Crystal & Space group & System & Theory & Remark & Result \\
\hline
SrAl5 & P6/mmm & N interstitial & DFT (r2SCAN) & - & difference in total cell magnetic moment (with minus without one interstitial N atom) 0.00 μ_B \\
SrLa2Cu6 & P6/mmm & - & DFT (LDA) & - & bulk elastic modulus 75 GPa \\
SmNiZn2 & Cmcm & (170) surface, no spin & DFT (r2SCAN) & - & E_vac − EF 3.26 eV \\
Te2SeO7 & Pmn2_1 & Co substituting for Te & r2SCAN+rVV10, against HSE06's band edges & - & donor depth below Ec 4.02 eV; acceptor ionisation energy (EA − EV) 0.92 eV; deepest defect level measured from the nearest band edge 1.97 eV; photon energy ħω_max at the maximum of the defect emission band 1.56 eV; classical carrier capture barrier ΔEb 0.75 eV \\
CuNi3O6 & Cmmm & - & DFT (r2SCAN) & - & formation energy from the elements -0.94 eV per atom \\
Ba2CuHgO4 & P4/mmm & - & DFT (r2SCAN) & - & calculated lowest direct bandgap 1.26 eV; calculated band-gap energy (incl. SOC) 0.34 eV \\
La2Ni4ZnSi3 & P4mm & - & DFT (r2SCAN) & the magnetic order is undecided & largest local moment 0.37 μ_B; magnetic polarization J 0.06 T; magnitude of the spin polarisation of the Fermi-level density of states 14 %; energy by which FM order is favored over the best competing order 0.2 meV per magnetic atom \\
chalcopyrite CdGeP2 & - & - & the study of doping limits (r2SCAN+rVV10, against HSE06's band edges) & - & p-type Fermi level limit above Ev -0.08 eV; n-type doping limit below the CBM 0.10 eV \\
ordered AlSb0.125As0.875 & F-43m & - & a search for surface states (r2SCAN) & - & calculated extent of unoccupied surface states into the band gap 0.26 eV; calculated extension of filled surface states into the gap from the valence band edge 0.00 eV; calculated total in-gap energy width of surface states 0.26 eV \\
MgZn2Te3 & Cc & - & r2SCAN+rVV10 & - & mass per unit volume 4.99 g/cc; energy relative to the most stable decomposition products 15 meV atom⁻¹; atomization energy per atom 2.80 eV per atom \\
rock-salt InSe & Fm-3m & (111) surface & DFT (r2SCAN) & - & surface energy per unit area 0.11 J/m² \\
C6Te2F12 & P2_1/c & (010) surface & r2SCAN+rVV10 & - & surface energy per unit area 0.12 J/m² \\
CdZnS2 & P-4m2 & - & a hybrid's calculation of manganese's light (HSE06 ΔSCF on r2SCAN+U's structure, scaled to measurement) & - & Eem(Mn²⁺) 2.176 eV \\
Nd3ZnO & Cmcm & (130) surface & r2SCAN+rVV10 & - & surface energy per unit area 1.10 J/m² \\
CdSiN2 & Pna2_1 & Ge substituting for Cd & the study of a defect in HSE06 (with r2SCAN's lattice and size correction) & - & depth of the defect donor level from the conduction band edge (HSE06 hybrid functional) 0.89 eV; deepest defect level from the nearest band edge (HSE06) 0.89 eV \\
LiV6Se8 & P1 & - & r2SCAN+rVV10 & - & atomic volume 20.1 A^3/atom \\
Ruddlesden-Popper Sr2TiO4 & I4/mmm & Mn substituting for Ti & r2SCAN, against HSE06's band edges & - & acceptor ionisation energy (EA − EV) 3.02 eV \\
Cu3SbS4 & Pmn2_1 & - & r2SCAN+rVV10 & - & shear modulus G 31 GPa; Young's modulus of elasticity 82 GPa \\
W(N3)6 & P-3 & - & DFT (r2SCAN) & - & r2SCAN electronic dielectric constant 3.59 \\
In3SbSe2 & I4/mmm & - & r2SCAN+rVV10 & - & mass per unit volume 6.73 g/cc; energy relative to the most stable decomposition products 64 meV atom⁻¹; atomization energy per atom 3.13 eV per atom; D(EF) 0.30 per eV per atom \\
ZrAl3-type Pd3In & - & (114) surface & DFT (r2SCAN) & - & adsorption energy of the undissociated H2S molecule with the r²SCAN meta-GGA -0.81 eV \\
Ga27As25N2 & P1 & - & hybrid DFT (HSE06) & - & calculated band-gap energy (incl. SOC) 0.76 eV \\
BaAu2Bi4 & P4_2/mnm & - & r2SCAN+rVV10 & - & atomic volume 29.4 A^3/atom \\
TmNb2Al4 & I4/mmm & - & r2SCAN+rVV10 & - & atomic volume 18.2 A^3/atom \\
AuSn3 & I-42m & - & r2SCAN+rVV10, harmonic & - & min ω_opt(Γ) (r2SCAN, < 0 if imaginary) 25 cm-1; r2SCAN wavenumber of the highest optical mode at Γ excluding the non-analytical term 160 cm-1; minimum r2SCAN phonon frequency at cell-doubling zone-boundary points (negative if imaginary) -14 cm-1; highest phonon frequency calculated with r2SCAN 166 cm-1 \\
YFe2Ge2 & I4/mmm & (001) surface & DFT (r2SCAN) & - & adsorption energy of the undissociated H2O molecule with the r²SCAN meta-GGA -0.77 eV \\
NaAg7Cd16Al8S32 & I-42m & - & r2SCANh & - & calculated band-gap energy (incl. SOC) 2.48 eV; mass per unit volume 4.25 g/cc; energy relative to the most stable decomposition products 2 meV atom⁻¹ \\
ordered Ta0.5Nb0.5 & Cmmm & - & DFT (r2SCAN) & - & atomic volume 18.0 A^3/atom \\
SrCd2Cl6 & Pbcn & - & hybrid DFT (HSE06) & - & calculated lowest direct bandgap 4.58 eV \\
Sr2Pd2In & C2/c & - & r2SCAN+rVV10 & - & elongation of the equilibrium morphology 1.04; flatness of the equilibrium crystal habit 1; fractional area of the dominant set of symmetry-equivalent faces on the Wulff polyhedron 18 %; area-weighted mean surface energy from the Wulff construction 0.91 J/m²; E_f of a 5 nm nanoparticle -0.515 eV per atom; Wulff crystal sphericity 0.96 \\
MgBe2Se3 & Cc & - & hybrid DFT (HSE06) & - & atomic volume 19.8 A^3/atom \\
Ta4CN & C2/m & isolated Tc impurity & DFT (r2SCAN) & - & ΔH_sol(Tc on Ta site) 0.95 eV; solution energy of Tc on the Ta site at saturation 1.69 eV; Tc_Ta defect relaxation volume ΔV_rel -2.8 Å^3 \\